Computed values

r2SCAN+DMFT at 600 K with no U on the anions and a fixed double counting gives AcVO$_3$ (I4/mcm, #140) (double counting: fixed, bands: r2scan, kelvin: 600, wavelength: 5000) (remark: as a metal, which may be false) a calculated paramagnetic-state gap in the dynamical mean-field theory calculation of optical properties of 0.0 eV, a R(5000 nm) from DMFT of 82 %, an α$_{DMFT}$(λ = 5000 nm) of 20.3 per μm, an optical spectral weight ratio SW_DMFT/SW_band (0.5 eV cutoff) of 35 %, a solar absorptivity of the planar metal surface from dynamical mean-field theory of 79 % and a daylight transmittance of a 10 nm film of the metal from dynamical mean-field theory of 89 %.

HSE06+D3 predicts that HfSi (F-43m, #216) has a cell volume per atom of 27 Å³ per atom. Experiment gives HfSi (Pnma) a volume of 16.97 Å³/atom (diffraction).